{"compound": "L12 MgPt3", "system": "neutral platinum vacancy defect, Pt-rich", "method": "DFT-r2SCAN", "formation energy [eV]": 1.65}
{"compound": "Ba2 F2 O2", "space_group": "#12", "method": "r2SCAN+rVV10", "energy separation to the next conduction band at the CBM [eV]": 0.94, "smallest energy separation to the next band among states near the valence band maximum [eV]": 0.03, "mh* along the lightest direction [m0]": 1.66, "absolute VBM offset between spin channels [eV]": 0.00, "separation ΔE between the top valence band and the next lower band at the hole band edge [eV]": 0.04}
{"compound": "Hg3Cd8RuSe12", "space_group": "P1", "system": "no spin", "method": "r2SCAN+rVV10", "E_form [eV/atom]": -0.46}
{"compound": "Cu1 Ga2 Te4 (116)", "space_group": "#121", "method": "DFT-r2SCAN", "surface formation energy [J/m²]": 0.33}
{"compound": "Al35 As36 Ge1", "space_group": "#164", "method": "DFT-r2SCAN", "volume [Å^3/atom]": 18.1}
{"compound": "smirnite (Bi2O2(TeO3))", "system": "vanadium substitutional on tellurium", "method": "the study of a defect in HSE06 (with r2SCAN+rVV10's lattice and size correction)", "HSE06 donor ionization energy [eV]": 0.76, "HSE06 acceptor ionisation energy of the defect, measured from the top of the valence band [eV]": 3.08, "deepest defect energy level above the VBM or below the CBM, whichever is closer (DFT-HSE06) [eV]": 0.76}
{"compound": "Fe7 Ni2", "space_group": "#164", "method": "DFT-r2SCAN", "rigidity modulus [GPa]": 89, "Young's modulus (Y) [GPa]": 229}
{"compound": "Nd2(C4H4O4)2(C2O4)·2H2O", "space_group": "#2", "method": "r2SCAN+rVV10", "E_form [eV/atom]": -1.26}
{"compound": "Os1 Ta2 W1", "space_group": "#225", "system": "isolated Cu solute atom", "method": "DFT-r2SCAN", "ΔH_sol(Cu) [eV]": 0.37, "Cu solution enthalpy at saturation [eV]": 0.37, "misfit volume of Cu [Å^3]": -2.6, "enthalpy of solution at saturation relative to that from the pure element [eV]": 0.00}
{"compound": "Ag1 In2 Li1 S4", "space_group": "#82", "system": "neutral silver vacancy defect", "method": "r2SCAN+rVV10", "change in net magnetic moment per vacancy [μ_B]": 0.00}
{"compound": "rock-salt vanadium monoxide", "space_group": "#225", "system": "no spin", "method": "DFT-r2SCAN", "volume [Å^3/atom]": 9.0, "experimental value": "VO (Fm-3m): volume 8.57 Å³/atom (diffraction)"}
{"compound": "Ni3Zn", "space_group": "Pm-3m", "system": "(221) surface", "method": "DFT-r2SCAN", "electron work function [eV]": 4.59}
{"compound": "PrCd3P3", "space_group": "P63/mmc", "method": "DFT-HSE06", "remark": "4f levels left out", "calculated bandgap energy [eV]": 0.96}
{"compound": "ordered TiGe0.0625Si1.9375", "space_group": "#5", "method": "DFT-r2SCAN", "density [g/cm³]": 4.22, "E_compound − E_competing phases [meV/atom]": 29, "energy of cohesion [eV/atom]": 5.17, "N(EF) [per eV per atom]": 0.35}
{"compound": "AlB2-type zirconium diboride", "system": "no spin", "method": "DFT-r2SCAN", "volume [Å^3/atom]": 10.3, "experimental value": "ZrB2 (P6/mmm): volume 10.18 Å³/atom (diffraction)"}
{"compound": "Cd1 Na2 O4 Si1", "space_group": "#121", "method": "HISS", "calculated Eg (HISS) [eV]": 4.60, "calculated excess of the smallest direct bandgap over the fundamental bandgap at the HISS level [eV]": 0.88}
{"compound": "Ga1 Hf2 N1 (10-12)", "space_group": "#194", "method": "DFT-r2SCAN", "surface formation energy [J/m²]": 2.01}
{"compound": "Cu1 K1 Se4", "space_group": "#19", "method": "r2SCAN+rVV10", "B0 [GPa]": 23}
{"compound": "CuHgInTe3", "space_group": "C2221", "method": "DFT-r2SCAN", "density [g/cm³]": 6.60, "E_compound − E_competing phases [meV/atom]": 2, "energy of cohesion [eV/atom]": 2.57}
{"compound": "perovskite lanthanum indate", "system": "neon in an interstitial position", "method": "DFT-r2SCAN", "Ne–host binding energy for a single guest atom [eV]": -2.81, "volume occupied by a single inserted Ne atom [Å^3]": 7.8, "M_tot(host cell + one Ne atom) − M_tot(host cell) [μ_B]": 0.00}
{"compound": "delafossite CuNbN2", "method": "DFT-r2SCAN", "calculated bandgap energy [eV]": 0.46, "experimental value": "optical gap 1.3 eV (optical absorption onset)"}
{"compound": "Be8 Mg7 P32 Si16 Tc1", "space_group": "#1", "method": "DFT-r2SCAN", "E_form [eV/atom]": -0.40}
{"compound": "As8 In7 Mn1 S32", "space_group": "#82", "method": "r2SCANh", "remark": "the magnetic order is undecided", "largest atomic magnetic moment [μ_B]": 3.75, "net magnetization [T]": 0.04}
{"compound": "Mn2 Si2 Tb1 (116)", "space_group": "#139", "method": "DFT-r2SCAN", "electron work function [eV]": 4.04}
{"compound": "Al4 Ho1 Ni1", "space_group": "#63", "method": "DFT-r2SCAN", "B0 [GPa]": 103}
{"compound": "Ga1 Hf2 Sb3", "space_group": "#115", "system": "wavelength: 633, thickness: 10", "method": "r2SCAN+rVV10, for the best-conducting or the mean polarisation", "remark": "above a zero of ε1 at 1.41 eV that is too damped to count", "lowest plasmon energy (best-conducting or mean polarization) [eV]": 17.16}
{"compound": "In2 N4 Sn1 Zn1 (210)", "space_group": "#31", "method": "DFT-r2SCAN", "surface formation energy [J/m²]": 1.49}
{"compound": "Al2 As3 In1", "space_group": "#9", "method": "DFT-HSE06", "calculated min. direct gap [eV]": 1.98}
{"compound": "Ce1 N6 Nb2 Sr2", "space_group": "#139", "method": "DFT-r2SCAN", "E_form [eV/atom]": -1.46}
{"compound": "Co1 P2 Zr3", "space_group": "#62", "method": "DFT-r2SCAN", "elongation of the equilibrium crystal shape": 1.04, "degree of flatness of the equilibrium particle shape": 1.1, "percentage area of the main crystallographic form in the equilibrium habit [%]": 31.1, "surface energy weighted by Wulff facet area fractions [J/m²]": 1.79, "formation energy ΔEf for a 5 nm crystallite [eV/atom]": -0.940, "Wadell sphericity of the Wulff polyhedron": 0.94}
{"compound": "Ag1 B1 Hg2 Se4 (211)", "space_group": "#82", "method": "r2SCAN+rVV10", "surface formation energy [J/m²]": 0.40}
{"compound": "Al3 N1 O3", "space_group": "#166", "system": "helium in an interstitial position", "method": "DFT-r2SCAN", "M_tot(host cell + one He atom) − M_tot(host cell) [μ_B]": 0.00}